First-principles data

When Al<sub>2</sub>IrRu<sub>3</sub>Ta<sub>2</sub> (space group P4mm) is calculated with HSE, the calculated band gap is 0.00 eV.
We ran HSE on Al<sub>2</sub>P<sub>4</sub>SiZn (space group I-42m) and found that its mass density is 2.841 g/cm^3, its mean NN distance is 2.300 Å, its unit cell dimension a is 5.443 Å, its c is 10.70 Å and its ⟨d⟩ from the Al site to its 4 NNs is 2.363 Å.
We ran HSE on N<sub>3</sub>Nb<sub>2</sub>Zr (space group P-6m2) and found that its calculated band gap is 0.00 eV.
When C<sub>2</sub>Nb<sub>2</sub>Ti (space group Immm) is calculated with r²SCAN, the volume is 12.9 Å³/atom.
When As<sub>4</sub>Mg<sub>2</sub>SiSn (space group I-4) is calculated with GGA-PBEsol, the volume is 25.4 Å³/atom.
When Ag3In (space group P63/mmc) is calculated with PET-MAD-S 1.6 (machine-learned potential), the formation energy is -0.05 eV per atom.
When CuGaSeTe (space group I2<sub>1</sub>2<sub>1</sub>2<sub>1</sub>) is calculated with vdW-DF3-opt2, the formation energy is -0.31 eV per atom.
When CuHfN<sub>2</sub> (space group P3m1) is calculated with HSE, the calculated band gap is 0.00 eV.
We ran PET-OMAD-S (machine-learned potential) on CdSnBi2 (space group I-42d) and found that its formation energy is 0.11 eV per atom.
When Au<sub>3</sub>Cu (space group P6<sub>3</sub>/mmc) is calculated with HSE, the formation energy is -0.04 eV per atom. Measurements on Au3Cu (phase not stated) find a formation enthalpy of -16.1 kJ/mol (298 K).
When N<sub>2</sub>PRb (space group I4/mcm) is calculated with r²SCAN, the formation energy is 0.03 eV per atom.
When La2BiO2 (space group I4/mmm) (+1.6% biaxial strain in the (001) plane, other dimensions held) is calculated with GGA-PBEsol, the frequency of the lowest Γ-point optical mode (negative values denote imaginary frequencies) is 55.48 1/cm.
We ran HSE on NbNi<sub>6</sub>Sn (space group P4/mmm) and found that its frequency of the lowest Γ-point optical mode (negative values denote imaginary frequencies) is 121.5 1/cm.
We ran HSE on wurtzite zinc monoselenide (+1% [11-20] uniaxial strain) and found that its calculated minimum vertical band gap is 2.426 eV. Experimentally, unstrained ZnSe (wurtzite, P63mc) has a band gap of 2.8 eV (300 K, direct).
When AuCuZn<sub>2</sub> (space group Pmmn) is calculated with GGA-PBEsol, the volume is 13.9 Å³/atom. When AuCuZn2 (Fm-3m) is measured, the volume is 14.38 Å³/atom (diffraction).
When ilmenite-type ZnSnO3 (space group R-3) (+3.6% uniaxial strain along [0001]) is calculated with HSE, the average transverse strain is -0.663 %.